Simulation summary

When perovskite potassium zinc fluoride [Pm-3m] (at 12 GPa) is calculated with PBE+D3(BJ), the calculated Eg^dir is 6.510 eV.
We ran PBEsol+D3 on Li3Sb [Fm-3m] and found that its calculated Eg^dir is 2.615 eV. Measurements on Li3Sb (Fm-3m) find a smallest direct gap of 3.1 eV (film, optical).
We ran optB88-vdW on MgZnO2 [R-3m] (+0.8% uniaxial strain along [1-100]) and found that its calculated Eg^dir is 3.064 eV. In experiments on MgZnO2 (alloy, P63mc), the band gap is 4.5 eV (film).
When cristobalite-type BAsO4 [I-4] (at 9 GPa) is calculated with GW (G0W0@PBE), the calculated Eg^dir is 8.072 eV.
When B3 beryllium selenide (-0.75% biaxial strain in the (001) plane) is calculated with HSE06@PBE, the calculated Eg^dir is 5.546 eV. Experimentally, unstrained BeSe (zincblende, F-43m) has a smallest direct gap of 5.5 eV (direct gap at zone centre).
When rhombohedral NaNCS [R3m] is calculated with PBE0, the calculated Eg^dir is 6.162 eV.
We ran HSE06@PBE on CaSnF6 [Fm-3m] (on the lattice of CaPbF6) and found that its calculated Eg^dir is 7.709 eV.
We ran LDA on rhombohedral InScN2 [R3m] and found that its calculated Eg^dir is 1.354 eV.
When zinc-blende cadmium selenide (at 4.5 GPa) is calculated with HSE06, the calculated Eg^dir is 1.412 eV. Experiment gives CdSe (zinc blende, F-43m) at ambient pressure a band gap of 1.71 eV.
When zinc-blende AlAs [F-43m] (-1% uniaxial strain along [111]) is calculated with HSE06@PBE, the calculated Eg^dir is 2.780 eV. In experiments on unstrained AlAs (F-43m), the smallest direct gap is 3.13 eV.
When rock-salt potassium chloride [Fm-3m] is calculated with PBEsol, the calculated Eg^dir is 5.092 eV. Experiment gives KCl (Fm-3m) a band gap of 8.4 eV (rocksalt).
We ran HSE06 on rutile GeO2 [P42/mnm] (-3.6% biaxial strain in the (001) plane) and found that its calculated Eg^dir is 4.024 eV. As measured, unstrained GeO2 (rutile, P42/mnm) has a band gap of 4.68 eV (10 K, optical absorption).
When trigonal AlIn2Sb3 [P3m1] is calculated with GW (G0W0@PBE), the calculated Eg^dir is 0.687 eV.
When cubic C (carbon) [Fd-3m] (-1% biaxial strain in the (001) plane) is calculated with LDA, the calculated Eg^dir is 5.562 eV. In experiments on unstrained C (Fd-3m), the smallest direct gap is 7.3 eV (ultraviolet reflectance with Kramers-Kronig analysis).
When rock-salt strontium oxide (+1% biaxial strain in the (111) plane, other dimensions held) is calculated with GW (G0W0@PBE), the calculated Eg^dir is 5.020 eV. In the lab, unstrained SrO (NaCl type, Fm-3m) shows a smallest direct gap of 5.79 eV (single crystal, 2 K, direct gap at X point).
We ran HSE06@PBE on α-zinc thioaluminate and found that its calculated Eg^dir is 3.443 eV.
We ran GW (G0W0@PBE) on inverse perovskite Sr3NSb and found that its calculated Eg^dir is 0.493 eV. In the lab, it shows a band gap of 1.15 eV (powder, diffuse reflectance).
When cubic BaF2 [Fm-3m] (at 6 GPa) is calculated with GW (G0W0@PBEsol), the calculated Eg^dir is 10.26 eV. Experimentally, BaF2 (Fm-3m) at ambient pressure has a smallest direct gap of 11.0 eV (far-UV reflectance).
We ran mBJ on half-Heusler PdLuSb and found that its calculated Eg^dir is 1.027 eV.
When CuAu-ordered GaAlAs2 [P-4m2] is calculated with PBEsol, the calculated Eg^dir is 1.004 eV.
When GaBPSb [P3m1] is calculated with PBEsol, the calculated Eg^dir is 0.812 eV.
When tetragonal Al3GaN4 [I-42m] is calculated with WC, the calculated Eg^dir is 3.300 eV. In the lab, Al3GaN4 (alloy, P63mc) shows a band gap of 5.2 eV (film, doped, 295 K, photoluminescence).
We ran GW (G0W0@PBE) on B2PSb [R3m] and found that its calculated Eg^dir is 2.188 eV.
We ran LDA on CaF2 [Fm-3m] (at 10 GPa) and found that its calculated Eg^dir is 7.872 eV. As measured, CaF2 (fluorite, Fm-3m) at ambient pressure has a smallest direct gap of 11.7 eV (single crystal, Γ15-Γ1 interband transition, above exciton peak, reflection spectra).